Computed values

1. TaWMoN3 (R3), Bi substituting for W, under +0.75% of biaxial strain in the (0001) plane, 1 in 4: DFT (r2SCAN) (remark: doubtful: it includes the strain energy of another functional's geometry) substitution energy 3.88 eV
2. Cd2AsCl (11-20) (P3m1, trigonal), 6.8 Å film: DFT-PBE ionization energy 5.27 eV
3. Zr, film, in (0001) orientation,, about 13 Å thick: DFT-PBE electron work function 4.41 eV
4. Al2CS (R3m, rhombohedral), nitrogen replacing carbon, under -2% of biaxial strain in the (0001) plane (on the ordered crystal's own axes), 1 in 7: HSEsol (remark: doubtful) net μ_spin per cell 0.000 μ_B, maximum local spin moment 0.000 μ_B
5. CdAs, film, in (010) orientation,, about 8 Å thick, with Bi for the outermost As: DFT-PBEsol conduction band minimum below the vacuum level 3.86 eV
6. CoC2N2S2 (C2/m, monoclinic), nanosheet, 2 layers: r²SCAN+rVV10 net spin moment 0.14 μB per atom
7. Zr4Ru2N (Fd-3m, cubic), tungsten replacing zirconium (6-fold site), 1 in 16: PET-OMat-S+D3(BJ) (machine-learned potential) substitution energy 0.64 eV
8. YSc3In2N6 (100) (C2/m, monoclinic), 9.8 Å film: DFT-PBEsol surface formation energy 2.18 J/m²
9. WNb (010) (Cmmm, orthorhombic), 13.7 Å film: DFT (r2SCAN) electron work function 4.66 eV
10. orthorhombic GeS (Pnma), sheet, 1 layer: HSE06@PBE ionization energy 5.43 eV; vs lab value: GeS (orthorhombic (GeS-type, Pnma)): ionisation energy = 5.7 eV (photoemission)
11. ferrite (Fe), (110) face, 4.0 Å film: MACE-MPA-0 (machine-learned potential) surface formation energy 2.26 J/m²; vs lab value: Fe (Im-3m): mean surface energy = 2.1 J/m² (generally measured just below the melting point)
12. NiAs-type CrTe (10-10), 7.0 Å film: DFT (LDA) electron work function 4.70 eV
13. ZrTa3C4 (P21/m, monoclinic), neutral missing tantalum atom (site 2 of 3), 32-atom cell, from the pure elements: DFT-PBE E_form 4.79 eV
14. In2GaN3 (P63mc), C substituting for N (next to 1 Ga and 3 In), 5.56% C: DFT-PBEsol cell parameter a 3.415 Å, c 16.84 Å, avg. dopant–NN distance (4 neighbors) 2.083 Å, relative variation of the volume per atom 0.455 %
15. C49 TiSi2 (001) (Cmcm, orthorhombic), 7.2 Å film: DFT-PBE electronic density of states near the Fermi level (within about 0.2 eV) 0.458 states/eV per atom
16. Ta2BP (11-20) (R-3m, rhombohedral), 5.0 Å film: DFT (r2SCAN) computed Eg 0.00 eV